{"formula": "LiSrAs", "sg": "P-6m2, hexagonal", "xc": "LDA", "V/N [Å3/atom]": 22.7, "experiment": "LiSrAs (Pnma): volume 23.13 Å³/atom (295 K, diffraction)"}
{"formula": "Sb4Te4SeS", "sg": "P2/m, monoclinic", "xc": "rVV10", "V/N [Å3/atom]": 31.6}
{"formula": "BrI", "sg": "Cmcm, orthorhombic", "xc": "rVV10", "V/N [Å3/atom]": 36.7}
{"formula": "chalcopyrite ZnGeSb2", "xc": "PET-OMAD-S+D3(BJ) (machine-learned potential)", "V/N [Å3/atom]": 27.1}
{"formula": "Sc3Pd2Al3Si", "sg": "P-62m, hexagonal", "xc": "PET-OMAD-S (machine-learned potential)", "V/N [Å3/atom]": 17.2}
{"formula": "AuAsS2", "sg": "Cm", "xc": "LDA", "remark": "doubtful: it relaxed to a cell whose proportions differ from the given one's by over 8%", "V/N [Å3/atom]": 20.6}
{"formula": "Sr2RuGa", "sg": "R3m, rhombohedral", "case": "P = 3 GPa", "xc": "r²SCAN", "V/N [Å3/atom]": 29.9}
{"formula": "YRhTe", "sg": "F-43m, cubic", "xc": "PBEsol", "V/N [Å3/atom]": 22.3}
{"formula": "W3TaSe4Te4", "sg": "Pmm2", "xc": "r²SCAN+rVV10", "V/N [Å3/atom]": 23.7}
{"formula": "SrCu2O2", "sg": "I41/amd, tetragonal", "xc": "PBEsol", "V/N [Å3/atom]": 14.3}
{"formula": "Cs2MgI2Cl2", "sg": "I4/mmm, tetragonal", "case": "-2.25% uniaxial deformation along [100]", "xc": "PBEsol", "V/N [Å3/atom]": 35.6}
{"formula": "K2HgBr4", "sg": "C2/m", "xc": "PBEsol", "V/N [Å3/atom]": 33.1}
{"formula": "Ag2CrInO4", "sg": "C2/m", "xc": "MACE-MPA-0 (machine-learned potential)", "remark": "not the ground state", "V/N [Å3/atom]": 14.0}
{"formula": "YZrC2", "sg": "P4/mmm, tetragonal", "xc": "OFR2", "V/N [Å3/atom]": 14.3}
{"formula": "LuSbCl6", "sg": "C2, monoclinic", "xc": "HSE06+D3", "V/N [Å3/atom]": 30.6}
{"formula": "Cd2Si2PAs3", "sg": "C2, monoclinic", "xc": "MACE-MPA-0 (machine-learned potential)", "V/N [Å3/atom]": 24.0}